compound & symmetry & case & method & remark & result & experiment \\
\hline
Ga$_3$In$_2$Y$_3$ & P-6m2, #187 & - & PBE & - & electronic DOS in a window of about ±0.2 eV centered on the Fermi energy 0.870 states/eV per atom & - \\
Mn$_4$Fe$_3$PtO$_{12}$ & P-1, #2 & - & PBE+U & - & mean atomic volume 10.7 A^3/atom & - \\
AlGa$_2$InS$_6$ & Cm, #8 & - & PBEsol & - & mean atomic volume 20.2 A^3/atom & - \\
ZrSiC2 & P3m1 & - & PBE0@PBE & - & calculated E$_g$ (direct) 2.614 eV & - \\
ZrSn3S8 & - & sheet, +0.75% uniaxial strain in its plane, at right angles to a shortest lattice vector & PBE & - & VBM depth below vacuum 6.62 eV & - \\
ZrHf$_2$CN$_2$ & C2, #5 & Imm2-type ordering & PBEsol & - & electronic DOS in a window of about ±0.4 eV centered on the Fermi energy 0.251 states/eV per atom & - \\
PtPdSeTe & Pmm2, #25 & - & PBEsol & - & ΔH$_f$ -0.22 eV per atom & - \\
FeMn$_5$Si$_2$ & Amm2, #38 & - & r2SCAN & - & ΔH$_f$ -0.17 eV per atom & - \\
GaHg & Aem2, #39 & - & r2SCAN & - & calculated band-gap energy 0.00 eV & - \\
Co$_2$Ir & P3m1, #156 & +1% axial strain in the [1-100] direction & PBE & - & a 2.661 Å; c-axis lattice parameter 12.27 Å; density ρ 13.78 g cm⁻³; mean nearest-neighbor separation 2.526 Å; shortest Co nearest-neighbour distance 2.458 Å; longest Co bond length in the first coordination shell 2.661 Å & - \\
GaIn$_2$As$_2$Sb & P-3m1, #164 & (0001) biaxial strain, ε = -2.4% & r2SCAN & - & average in-plane stress (tensile positive) -2.734 GPa & - \\
Nb4S5Se3 & P3m1 & - & rev-vdW-DF2 & - & calculated band-gap energy 0.00 eV & - \\
zinc-blende indium arsenide & F-43m, #216 & (001) biaxial strain, ε = -2.4% & r2SCAN+D3(BJ) & - & mean atomic volume 27.5 A^3/atom & unstrained InAs (F-43m): volume 27.79 Å³/atom (diffraction) \\
BaNCTeCl & P2$_1$/m, #11 & - & PBE & - & mean radius of the first coordination shell around the tellurium site 2.023 Å & - \\
VTaCN & Pmm2, #25 & - & PBE+rVV10L & - & calculated band-gap energy 0.00 eV & - \\
ordered Hf$_{0.4}$Zr$_{0.6}$O$_2$ & R-3m, #166 & (0001) biaxial strain, ε = +1% & PBEsol & - & effective mass of electrons 0.85 m_e & - \\
MgNaKF$_4$ & I4mm, #107 & (001) biaxial strain, ε = -2.4% & mBJ & - & effective mass of electrons 0.64 m_e & - \\
Fe$_9$Ca$_2$Sr$_2$O$_{17}$ & C2, #5 & - & PBE+U & - & a 10.68 Å; length of lattice vector b 6.141 Å; c-axis lattice parameter 11.65 Å; conventional unit cell angle β 98.60 deg & - \\
HfTaCSn & Pmm2 & - & PBE & - & density ρ 10.11 g cm⁻³; mean nearest-neighbor separation 2.314 Å; a 3.176 Å; length of lattice vector b 3.212 Å; c-axis lattice parameter 7.895 Å; avg. NN distance at the Hf site (4 neighbors) 2.999 Å & - \\
ordered FeGe$_{0.25}$Si$_{0.75}$ & R3, #146 & - & PBE & - & mean atomic volume 11.4 A^3/atom & - \\
TiW2HfSi4 & Pmm2 & +2.4% biaxial strain in the (001) plane, other dimensions held & LDA & doubtful & strain energy per atom 23.77 meV/atom & - \\
tin dioxide & Pbca, #61 & - & PBEsol & - & mean atomic volume 12.7 A^3/atom & SnO2 (P42/mnm): volume 11.92 Å³/atom (diffraction) \\
BiPtPdI & P3m1, #156 & - & PBE & - & ΔH$_f$ -0.14 eV per atom & - \\
Mo$_3$Hf$_3$C$_2$N$_4$ & P-3m1, #164 & 20 GPa & r2SCAN & - & mean atomic volume 10.7 A^3/atom & - \\
Ta$_3$B$_2$Si & P-3m1, #164 & in the unit cell of Ta$_3$C$_2$Si & LDA & - & mean nearest-neighbor separation 2.273 Å; avg. NN distance at the B site (6 neighbors) 2.208 Å & - \\
Ta3Al5 & Pmmm & +1.5% shear strain between [010] and [001] & PBEsol & - & calculated band-gap energy 0.00 eV & - \\
La2TiFeO6 & R-3 & -2% biaxial strain in the (0001) plane & PBEsol & - & mean atomic volume 11.8 A^3/atom & - \\
titanium nitride & Fm-3m, #225 & in the unit cell of HfN & PET-MAD-S 1.6 (machine-learned potential) & - & longitudinal sound velocity v$_l$ (polycrystalline) 7.360 km s⁻¹; shear sound speed (polycrystalline) 4.632 km s⁻¹; θ$_D$ from the mean sound velocity 670.1 K & unstrained TiN (B1, Fm-3m): Debye temperature 636 K (calorimetric, computed per mole of metal atoms, not per mole of all atoms, low-temperature specific heat) \\
ZnCa$_2$F$_6$ & Immm, #71 & - & PBE & - & calculated E$_g$ (direct) 5.444 eV & - \\
ordered GaTe$_{0.5}$S$_{0.5}$ & P4/mmm, #123 & 1 GPa & revPBE & - & electronic DOS in a window of about ±0.2 eV centered on the Fermi energy 0.313 states/eV per atom; mean carrier speed at the Fermi energy 9.461 10⁵ m/s & - \\
MoBaP$_2$O$_8$ & C2/m, #12 & (001) biaxial strain, ε = +2% & PBEsol & doubtful & electronic DOS in a window of about ±0.4 eV centered on the Fermi energy 0.235 states/eV per atom; spin polarization near E$_F$ 98.78 % & - \\
nickel antimonide & P6$_3$/mmc, #194 & starting prototype: wurtzite & r2SCAN & - & electronic DOS in a window of about ±0.2 eV centered on the Fermi energy 0.684 states/eV per atom; structural energy difference relative to the P63/mmc form 333.4 meV/atom & - \\